Simulation summary

fcc Ca (space group Fm-3m) was studied in r2SCAN, where its intrinsic resistivity at 300 K equals 5.8 μΩ cm. In experiments on Ca (Fm-3m), the resistivity is 3.6 μΩ cm (273 K). Within PBEsol, hexagonal ScAuGe (space group P6_3mc) ((0001) plane strained biaxially by +1%, remaining dimensions unchanged) (remark: doubtful) is found to have an intrinsic resistivity at 300 K of 60.5 μΩ cm. In experiments on unstrained ScAuGe (P63mc), the resistivity is 60 μΩ cm (polycrystal, 300 K).